Simulation summary

| Crystal | Space group | System | Theory | Atomic volume [A^3/atom] | experimental value |
|---|---|---|---|---|---|
| Pt$_2$ZnSn$_4$ | #166 | - | PET-OMAD-S (machine-learned potential) | 21.4 | - |
| V3Cu | Cmmm | - | AM05 | 12.5 | - |
| Ru2CuAl6 | C2/m | at 5 GPa | PET-OMAD-S (machine-learned potential) | 13.3 | - |
| Pt$_6$CoSi$_7$ | #123 | - | DFT-r2SCAN | 13.7 | - |
| Sc$_2$InS | #160 | - | optB88-vdW | 21.2 | - |
| Ti$_2$Sn | #194 | (10$\bar{1}$0) in-plane biaxial strain of +2.4% | r2SCAN+SOC | 18.7 | unstrained Ti2Sn (P63/mmc): volume 17.81 Å³/atom (diffraction) |
| PdAuSn | #160 | - | DFT-PBEsol | 20.1 | - |
| Sc4BiS3 | I4/mmm | -1% uniaxial strain along [110] | PET-OMAD-S (machine-learned potential) | 19.5 | - |
| AgGaSe2O8 | C2/m | +2.4% uniaxial strain along [001] | MACE-MPA-0 (machine-learned potential) | 15.4 | - |
| MgLaYAl | #215 | - | MACE-MPA-0 (machine-learned potential) | 27.2 | - |
| Mo2Re2S5TeSe2 | Pm | - | rVV10 | 20.1 | - |
| ordered Y$_2$Se$_{0.5}$Te$_{2.5}$ | #12 | - | DFT-r2SCAN | 34.1 | - |
| Tl$_2$SbBi | #46 | - | DFT-r2SCAN | 39.3 | - |
| PbCdTeSe | #123 | - | PET-OMat-S (machine-learned potential) | 30.0 | - |
| Cs$_2$CdPbO$_4$ | #2 | - | DFT-PBEsol | 17.6 | - |
| MgZrPd2 | Cmmm | - | DFT-PBEsol | 16.9 | - |
| Ti$_2$MnIr$_2$PdAl$_2$ | #115 | (001) in-plane biaxial strain of +2.4% | DFT-PBEsol | 14.0 | - |
| Co$_3$CuAl$_4$ | #10 | - | mBEEF | 11.8 | - |
| MgGeSbAs | #5 | C2 ordering, 67% unlike pairs | DFT-PBEsol | 27.7 | - |
| Co$_3$NiCu$_2$ | #99 | (001) in-plane biaxial strain of +1% | PET-OMat-S (machine-learned potential) | 11.2 | - |
| CoCuInSb | #10 | -0.8% uniaxial deformation along [010] | DFT-PBEsol | 17.2 | - |
| CsCuF$_6$ | #148 | - | PET-MAD-S 1.6 (machine-learned potential) | 16.7 | - |
| WNb$_6$ | #12 | - | DFT-PBEsol | 17.1 | - |
| L12 FePd$_3$ | - | -1.6% uniaxial deformation along [110] | MEAM (force field) | 14.2 | - |